## tetragonal strontium hafnate (space group I4/mcm, No. 140)
SevenNet-0+D3(BJ) (machine-learned potential) results
energy of formation: -3.52 eV per atom
experiment: SrHfO3 (Pnma): formation enthalpy = -1784 kJ/mol (298 K, Kubaschewski's thermochemical tables)

## Co₃NiGeSi₃ (space group R3, No. 146), +1% biaxial strain in the (0001) plane
GFN1-xTB (tight binding) results
energy relative to the unstrained cell: 1.656 meV/atom
mean in-plane stress, positive in tension: 2.074 GPa